DFT results

Calculations on HgZn4S4Se (space group #160) with MACE-MPA-0 (machine-learned potential) yield a compression modulus of 61 GPa.
Calculations on CdHgZnS3 (space group #156) (under biaxial strain of -1.2% in the (0001) plane) with PBE0 yield a calculated band gap of 2.0 eV.
Calculations on Ta3SnS6 (space group P63/mcm) (+2% biaxial strain in the (11-20) plane) with PBEsol yield a volume of 21 Å3/atom.
With r2SCAN, we obtain for Zn3SSeTe (space group #156) (remark: without LO-TO splitting) a highest Γ-point phonon frequency of 326 cm^-1.
With r2SCAN, we obtain for Al4P3As (space group #8) (-3.6% [010] uniaxial strain) a directional harmonic mean hole mass ⟨1/m_h*⟩⁻¹ of 0.341 mₑ, an elastic strain energy of 12.07 meV atom⁻¹ and a uniaxial normal stress (compression negative) of -5.163 GPa.
Calculations on WMoS2Se2 (space group P3m1) (at 0.5 GPa) with PET-MAD-S 1.6+D3(BJ) (machine-learned potential) yield a volume of 19 Å3/atom.
Calculations on FeO (space group #216) (in the FeN lattice) with PBE yield a calculated band gap of 0.0 eV.
In experiments on Bi (R-3m) at ambient pressure, the volume is 35.38 Å³/atom (diffraction). Calculations on Bi (space group #129) (P = 0.5 GPa) with PBEsol yield a volume of 33 Å3/atom.
Calculations on Sn3SiO8 (space group C2/m) (-0.5% biaxial strain in the (001) plane) with PET-OMAD-S (machine-learned potential) yield a volume of 11 Å3/atom.
Calculations on InAlN2 (space group #26) (under biaxial strain of +2.4% in the (001) plane) with LDA yield an elastic strain energy of 14.87 meV atom⁻¹ and a mean in-plane normal stress in the tension-positive convention of 7.666 GPa.
Calculations on BaHfAu8Sb4 (space group #12) with PBEsol yield a DOS within ~0.4 eV of E_F of 0.425 states/eV per atom.
With SevenNet-0 (machine-learned potential), we obtain for YVCoAu (space group #38) (P = 2.5 GPa) a volume of 18 Å3/atom.
Calculations on HfWTi2O8 (space group Imm2) (-0.8% uniaxial strain along [010]) with SevenNet-l3i5 (machine-learned potential) yield a volume of 12 Å3/atom.
With MACE-MPA-0 (machine-learned potential), we obtain for AgBiO2 (space group #166) a relative total energy (P4mm phase taken as zero) of -184.2 meV atom⁻¹.
With EAM (force field), we obtain for CoCu3 (space group #67) a wavenumber of the lowest-lying optical phonon at the Brillouin zone centre (negative if imaginary) of -78.49 cm^-1.
Calculations on HfW (space group R-3m) with r2SCAN yield a volume of 19 Å3/atom.
With AM05, we obtain for Ag2In (space group #194) (P = 6 GPa) a DOS within ~0.2 eV of E_F of 0.208 states/eV per atom.
With PET-OMAD-S (machine-learned potential), we obtain for MgZn2O3 (space group #44) (under biaxial strain of +0.8% in the (001) plane) a volume of 12 Å3/atom.
Calculations on CoCuHg2 (space group #123) with PBE yield a DOS within ~0.2 eV of E_F of 1.070 states/eV per atom, an average v_F of 2.806 10⁵ m/s, a spin polarisation in the vicinity of the Fermi level of -67.77 % and a maximum site-projected spin moment of 1.504 Bohr magnetons.
Calculations on a nanosheet of CrSiTe3 with MS2 yield a valence band maximum below the vacuum level of 5.1 eV.
Calculations on a nanosheet of InSe (ε_biax = +2.4% in plane) with vdW-DF-C09 yield a valence band maximum below the vacuum level of 5.9 eV.
Calculations on GeSiCSn (space group #25) with PBE yield a lattice parameter along the a axis of 3.177 Å, a lattice parameter b of 4.026 Å, a cell length c of 5.859 Å, a mass density of 5.128 g/cm^3 and a mean nearest-neighbour distance of 2.125 Å.
Calculations on GaB2AsSb2 (space group #44) with PET-OMAD-S+D3(BJ) (machine-learned potential) yield a volume of 19 Å3/atom.
Calculations on CaHf2O5 (space group #63) (under biaxial strain of -0.75% in the (001) plane) with r2SCAN yield a lattice parameter along the a axis of 3.913 Å, a lattice parameter b of 10.62 Å, a cell length c of 10.98 Å, a mass density of 6.946 g/cm^3, a mean nearest-neighbour distance of 2.038 Å and a distance from hafnium to the closest atom in its first coordination shell of 1.961 Å.